Calculated properties

| Crystal | Space group | System | Functional | Remark | Result | experiment |
|---|---|---|---|---|---|---|
| ZrSSe | #156 | - | rev-vdW-DF2 | - | cell volume per atom 24 Å3/atom | - |
| alpha-Si3N4 | P31c | - | PBE+D4 | doubtful: it includes the strain energy of another functional's geometry | formation energy from the elements -1.2 eV/atom | formation enthalpy = -850.9 kJ/mol (α) |
| La2TiCoO6 | #225 | 8 GPa | DFT (PBEsol) | - | near-Fermi-level density of states (DOS, window half-width ≈ 0.2 eV) 0.223 states/eV per atom; spin polarization P close to the Fermi level 92.99 %; largest single-site spin moment (m_max) 0.851 μB | La2TiCoO6 (P21/c) at ambient pressure: ordered moment = 2.88 μB (for Co, 1.5 K, neutron powder diffraction) |
| InGaAl2S6 | #146 | - | PBE+D3(BJ) | - | direction-averaged hole mass m_h (harmonic mean) 0.682 m_0 | - |
| GaScO3 | Cm | on the lattice of GaAlO3 | hybrid DFT (HSE06) | - | theoretical E_g^dir 5.485 eV | - |
| FeCo6Ni5 | P3m1 | - | DFT (LDA) | - | near-Fermi-level density of states (DOS, window half-width ≈ 0.4 eV) 1.156 states/eV per atom; spin polarization P close to the Fermi level -51.69 %; largest single-site spin moment (m_max) 2.426 μB | - |
| FePt3 | P4/mmm | - | DFT (r2SCAN) | - | near-Fermi-level density of states (DOS, window half-width ≈ 0.4 eV) 0.709 states/eV per atom; largest single-site spin moment (m_max) 3.535 μB | FePt3 (Pm-3m): ordered moment = 3.3 μB (for Fe) |
| TaWMoP3 | #8 | - | DFT (PBE) | - | length of lattice vector a 8.621 Å; lattice constant b 3.267 Å; lattice parameter c 6.533 Å; volumetric mass density 10.19 g/cc; average nearest-neighbor distance ⟨d_NN⟩ 2.469 Å; conventional unit cell angle β 101.4 deg | - |